orthorhombic Ba$_{5}$Ta$_{4}$O$_{14}$ (Cmmm); r²SCAN; incompressibility: 144 GPa
triclinic Ca$_{4}$TiN$_{4}$ (P$\bar{1}$), ($\bar{1}$13) surface plane; r²SCAN; γ$_{surf}$: 1.1 J m-2
CaY6ZrCON6 (P4/mmm); r2SCAN+rVV10; density ρ: 5.65 g/cm3; cohesive energy: 6.63 eV atom⁻¹; density of states at the Fermi level: 0.027 per eV per atom
triclinic NaRe$_{8}$Te$_{8}$Se$_{8}$Cl$_{31}$ (P1); HSE06+D3; density ρ: 4.82 g/cm3
monoclinic Zr(CO$_{3}$)(OH)$_{2}$ (P2$_{1}$); r2SCAN+rVV10; calculated band gap E$_{g}$: 4.5 eV
triclinic Lu$_{3}$Mg$_{2}$GaGe$_{2}$O$_{12}$ (P1), (1$\bar{1}$2) surface plane; r²SCAN; γ$_{surf}$: 1.5 J m-2
BaSr2AlO4F (I4/mcm); an estimate of Ce³⁺'s light (PBEsol ΔSCF and a learned potential's force constants); Ce(III) luminescence Stokes shift (est.): 0.16 eV; estimated bandwidth of each component of the Ce³⁺ emission doublet at 300 K: 163 meV
orthorhombic Ag$_{8}$Ru$_{8}$O$_{27}$ (C222), compare: elements; GGA-PBEsol; V$_{PBEsol}$: 11.69 Å³ per atom; formation energy calculated with the PBEsol functional: -0.658 eV atom⁻¹; PBEsol max. site moment: 0.00 Bohr magnetons
monoclinic Zn$_{2}$Ti$_{3}$O$_{8}$ (P2$_{1}$/c); r²SCAN; formation energy from the elements: -2.8 eV atom⁻¹
PbBi2Sc2SnO12 (Cmm2); r2SCAN+rVV10; incompressibility: 174 GPa
orthorhombic ordered In$_{2}$Se$_{2.5}$S$_{0.5}$ (Imm2); r2SCAN+rVV10; density ρ: 5.54 g/cm3; formation energy ΔE$_{cp}$ relative to the most competing phases: 13 meV/atom; cohesive energy: 3.39 eV atom⁻¹
trigonal K$_{2}$Y$_{4}$C$_{6}$Te$_{5}$ (P$\bar{3}$m1); r2SCAN+rVV10; density ρ: 4.87 g/cm3; formation energy ΔE$_{cp}$ relative to the most competing phases: 110 meV/atom; cohesive energy: 5.55 eV atom⁻¹; density of states at the Fermi level: 0.36 per eV per atom